double perovskite barium iron molybdate; PBE; volume 14 Å³/atom [experiment: volume 13.13 Å³/atom (diffraction)]
trigonal WMoSe2Te2 (P3m1, #156), +0.75% (0001) biaxial strain; r2SCAN; electron effective mass 0.49 m_e